{"compound": "InO5V2", "space_group": "Pmmn", "method": "PBE+U", "maximum atom-resolved spin moment [μB]": 1.550}
{"compound": "MoSTe", "system": "sheet, on the lattice of HfSTe", "method": "GGA-PBE", "⟨d_NN⟩ [angstrom]": 2.572, "thickness d from the bottommost to the topmost atom [angstrom]": 2.870, "avg. NN distance at the Mo site (3 neighbors) [angstrom]": 2.430}
{"compound": "ZrSi", "space_group": "Cmmm", "method": "GGA-PBEsol", "remark": "without LO-TO splitting", "maximum zone-center phonon frequency (no LO-TO splitting) [cm^-1]": 331}
{"compound": "ordered Mg0.6Zn0.4O", "space_group": "R-3m", "system": "external pressure of 4 GPa", "method": "GGA-PBE", "unit-cell edge length a [angstrom]": 3.006, "c [angstrom]": 36.80, "ρ [g/cm³]": 4.907, "⟨d_NN⟩ [angstrom]": 2.118, "minimum first-shell coordination distance d_min of Mg [angstrom]": 2.101, "first-shell Mg bond distance (max.) [angstrom]": 2.119}
{"compound": "GeTiO3", "space_group": "R-3", "method": "rev-vdW-DF2", "computed minimum vertical band gap [eV]": 1.780}
{"compound": "CuAu-ordered In0.5Ga0.5P", "space_group": "P-4m2", "method": "WC", "second-order elastic constant C33 [GPa]": 109.2, "second-order elastic constant C44 [GPa]": 49.77, "polycrystalline Poisson's ratio ν (Hill average)": 0.271, "Vickers hardness H_V from an empirical formula [GPa]": 5.871, "isotropic aggregate V_P [km s⁻¹]": 5.285, "polycrystalline shear wave velocity [km s⁻¹]": 2.964}
{"compound": "Rh", "space_group": "Fm-3m", "method": "r²SCAN", "atomic volume [Å³/atom]": 14, "experimental value": "volume = 13.75 Å³/atom (diffraction)"}
{"compound": "CPb3Si2", "space_group": "I-4m2", "method": "DFT-LDA", "K_0 [GPa]": 61}
{"compound": "HfTi3Ge2Si6", "space_group": "P2", "method": "GGA-PBE", "electronic density of states near the Fermi level (within about 0.4 eV) [states/eV per atom]": 0.364}
{"compound": "GeO8SiSn2", "space_group": "Pmmm", "system": "+0.5% equibiaxial strain in (001)", "method": "GGA-PBEsol", "atomic volume [Å³/atom]": 11}
{"compound": "ordered Zn0.8Hg0.2Te", "space_group": "Imm2", "method": "GGA-PBE", "lowest zone-centre optic mode frequency (negative when imaginary) [cm^-1]": 26.40}
{"compound": "Ga5InN8Sc2", "space_group": "P-42m", "system": "uniaxial ε_[001] = +2%, ε_⊥ = 0", "method": "GFN1-xTB (tight binding)", "E(ε) − E(0) [meV atom⁻¹]": 1.994, "uniaxial stress (tension positive) [GPa]": 2.645}
{"compound": "NaSbSeTe", "system": "nanosheet, uniaxial strain of +2.4% parallel to the shortest primitive vector, no Poisson relaxation", "method": "GGA-PBEsol", "E_vac − E_VBM [eV]": 4.9}
{"compound": "CuMo3", "space_group": "R-3m", "method": "vdW-DF-cx", "remark": "doubtful", "avg. Fermi velocity v_F [10⁵ m/s]": 4.193}
{"compound": "Y2Sc3InN6", "space_group": "Cm", "method": "SevenNet-0 (machine-learned potential)", "remark": "without LO-TO splitting", "maximum zone-center phonon frequency (no LO-TO splitting) [cm^-1]": 611}
{"compound": "MgNi4O8Sr", "space_group": "I-4m2", "system": "(110)-layered antiferromagnetic order", "method": "PBEsol+U", "remark": "doubtful: it includes the strain energy of another functional's geometry", "total energy minus that of the run with ferromagnetic starting moments [meV per Ni atom]": -68.45}
{"compound": "Al4La3O12Y", "space_group": "Im-3m", "system": "external pressure of 6 GPa", "method": "HSE06@PBE", "computed electronic band gap [eV]": 5.1}
{"compound": "BiHf2NaO6", "space_group": "I-42m", "method": "GGA-PBEsol", "computed electronic band gap [eV]": 2.4}
{"compound": "InBN2", "space_group": "P-6m2", "method": "PET-OMat-S (machine-learned potential)", "remark": "doubtful: it includes the strain energy of another functional's geometry", "ΔH_f [eV per atom]": 1.1}
{"compound": "rock-salt GaAs", "space_group": "Fm-3m", "method": "PET-MAD-S 1.6 (machine-learned potential)", "K_0 [GPa]": 82, "experimental value": "GaAs (F-43m): bulk modulus = 74.8 GPa (single crystal, 300 K, from single-crystal elastic constants)"}
{"compound": "GaAlNAs", "space_group": "P3m1", "system": "+3% uniaxial strain along [1-100]", "method": "rev-vdW-DF2", "electronic density of states near the Fermi level (within about 0.2 eV) [states/eV per atom]": 0.131, "uniaxial stress (tension positive) [GPa]": 2.027}
{"compound": "Al4As3In2N3", "space_group": "Cm", "method": "r²SCAN", "avg. NN distance at the N site (4 neighbors) [angstrom]": 2.076}
{"compound": "GeHfO8Si2", "space_group": "I-4m2", "method": "GGA-PBE", "atomic volume [Å³/atom]": 10}
{"compound": "Ga2Al2SbAs3", "space_group": "R3m", "method": "GFN1-xTB (tight binding)", "atomic volume [Å³/atom]": 24}